Computed values

Hg2Zn3S2Te3 (space group R3m) (+1.5% shear strain between [1-100] and [11-20]) was studied in PET-OMAD-S (machine-learned potential), where its lowest optical phonon at the zone centre (negative if imaginary) equals 17.09 cm⁻¹. L12 VPd3 (uniaxial [111] strain of +1.5%) was studied in HISS (remark: not the ground state; doubtful), where its lowest optical phonon at the zone centre (negative if imaginary) equals 123.7 cm⁻¹. Within SevenNet-l3i5 (machine-learned potential), KLuO2 (space group R-3m) is found to have a lowest optical phonon at the zone centre (negative if imaginary) of 96.31 cm⁻¹. Within B1WC, intermetallic TiRuAl2 (space group F-43m, #216) (at a pressure of 12 GPa) is found to have a lowest optical phonon at the zone centre (negative if imaginary) of 230.5 cm⁻¹. Within GFN1-xTB (tight binding), In4P2AsSb (space group I-4, #82) is found to have a lowest optical phonon at the zone centre (negative if imaginary) of 10.03 cm⁻¹. Within GGA-PBEsol, Be3CdTe4 (space group P-43m) is found to have a lowest optical phonon at the zone centre (negative if imaginary) of 62.21 cm⁻¹. Within GGA-PBEsol, sodium calcium cesium chloride (NaCa2CsCl6) (space group R3, #146) is found to have a lowest optical phonon at the zone centre (negative if imaginary) of 32.55 cm⁻¹, a mean electronic relative permittivity of 2.762, a long-wavelength refractive index (mean over directions) of 1.662 and a birefringence (extraordinary less ordinary index) of -0.006. Within r²SCAN, NbSi3C4 (space group R3m, #160) is found to have a lowest optical phonon at the zone centre (negative if imaginary) of 56.64 cm⁻¹. Within GGA-PBEsol, MoSi2-type Ti2Pd (-1.5% (100) biaxial strain) is found to have a lowest optical phonon at the zone centre (negative if imaginary) of 160.0 cm⁻¹. Within HSE, SnSiC (space group P-3m1, #164) (uniaxial [1-100] strain of +3%) is found to have a lowest optical phonon at the zone centre (negative if imaginary) of 76.37 cm⁻¹. Within PET-OMat-S (machine-learned potential), intermetallic PdCuZn4 (space group C2/m, #12) is found to have a lowest optical phonon at the zone centre (negative if imaginary) of 60.72 cm⁻¹. Experimentally, SnS2 (P-3m1) has a thermal conductivity of 3.45 W/(m K) (nanostructure, 16 nm, in the basal plane, 295 K, microfabricated thermoelectric measurement platform). 4H-stannic sulfide (+1% (0001) biaxial strain) was studied in rev-vdW-DF2, where its lowest optical phonon at the zone centre (negative if imaginary) equals 29.12 cm⁻¹, its mean lattice thermal conductivity at 300 K equals 8.023 W/(m K), its lattice thermal conductivity across the c axis at 300 K equals 11.09 W/(m K), its lattice thermal conductivity along the c axis at 300 K equals 1.895 W/(m K) and its mean lattice thermal conductivity at 300 K with a single isotope of each element equals 8.166 W/(m K).